Simulation summary

| Compound | Method | Mean atomic volume [Å³ per atom] | experiment |
|---|---|---|---|
| wurtzite InP | PBE+D3(BJ) | 25.8 | InP (F-43m): volume 25.27 Å³/atom (diffraction) |